DFT results

## cubic thallic oxide
LAK results
lattice parameter along the a axis: 10.747 Å
expt.: a = 10.59 Å (D5_3 (bixbyite type), diffraction)

## post-perovskite CaPtO3
PBEsol results
lattice parameter along the a axis: 3.140 Å
lattice parameter b: 9.820 Å
unit-cell parameter c: 7.319 Å
expt.: a = 3.126, b = 9.92, c = 7.351 Å (diffraction, on the paper's own axes)